Simulation summary

DFT-LDA predicts that PdPtGeSi [Pm, monoclinic] (uniaxial strain ε = -1% along [100]) has a density of states within about 0.2 eV of the Fermi level of 0.246 states/eV per atom.

DFT (PBEsol) gives Ce2GaSb4As [I4mm] (-1.2% biaxial strain in the (001) plane) a density of states within about 0.2 eV of the Fermi level of 0.917 states/eV per atom, an energy relative to the unstrained cell of 2.919 meV/atom and a mean in-plane stress, positive in tension of -1.667 GPa.

DFT-LDA gives Ti2InS4I [P4/mmm, tetragonal] a density of states within about 0.2 eV of the Fermi level of 0.749 states/eV per atom.

DFT (PBEsol) predicts that Ti4C3N [R-3m, rhombohedral] (+2.4% biaxial (0001) strain at constant perpendicular cell length) has a density of states within about 0.2 eV of the Fermi level of 0.204 states/eV per atom, an energy relative to the unstrained cell of 22.39 meV/atom and a mean in-plane stress, positive in tension of 14.77 GPa.

DFT (PBEsol) predicts that Ba2FeNbO6 (BFN) [P4/mmm, tetragonal] (uniaxial strain ε = +2% along [100]) (remark: not the ground state) has a density of states within about 0.2 eV of the Fermi level of 0.272 states/eV per atom, a spin polarisation near the Fermi level of -38.74 %, a largest spin moment on one atom of 3.325 μB, an energy relative to the unstrained cell of 3.706 meV/atom and a uniaxial stress, positive in tension of 4.594 GPa.

r2SCAN meta-GGA gives Rb2WCl6 (rubidium tungsten chloride) [Fm-3m, cubic] (pressure: 0.5 GPa) a density of states within about 0.2 eV of the Fermi level of 1.203 states/eV per atom.

DFT-LDA gives CaTiNP [R3m] (on the lattice of CaHfNP) a density of states within about 0.2 eV of the Fermi level of 0.229 states/eV per atom and a mean Fermi velocity of 4.375 10⁵ m/s.

DFT (PBE) gives WMo3N4 (tungsten molybdenum nitride) [P-6m2, hexagonal] a density of states within about 0.2 eV of the Fermi level of 0.369 states/eV per atom.

PBE+D3(BJ)+SOC gives LiSbS2 [Pmmm, orthorhombic] (pressure: 8 GPa) a density of states within about 0.2 eV of the Fermi level of 0.326 states/eV per atom and a mean Fermi velocity of 5.451 10⁵ m/s.

vdW-DF-cx gives Mo2PtAg intermetallic [Pmm2, orthorhombic] (ε = -3.6% along [010], all other strain components zero) a density of states within about 0.2 eV of the Fermi level of 0.532 states/eV per atom.

DFT (PBEsol) gives B2 iron monoaluminide (+2% biaxial (110) strain at constant perpendicular cell length) a density of states within about 0.2 eV of the Fermi level of 1.118 states/eV per atom, a mean Fermi velocity of 3.015 10⁵ m/s, a spin polarisation near the Fermi level of -75.98 %, a largest spin moment on one atom of 0.758 μB and an energy relative to the unstrained cell of 12.76 meV/atom. In experiments on unstrained FeAl (Pm-3m), the ordered moment is 0 μB (for Fe).

DFT (PBEsol) predicts that Cr3GaO [Pm-3m] (on the lattice of Cr3GaN) has a density of states within about 0.2 eV of the Fermi level of 0.954 states/eV per atom, a shear modulus (Hill average) of 124.1 GPa, a Young's modulus (Hill average) of 319.7 GPa, an elastic constant C11 of 520.8 GPa, an elastic constant C12 of 116.0 GPa and an elastic constant C44 of 88.50 GPa.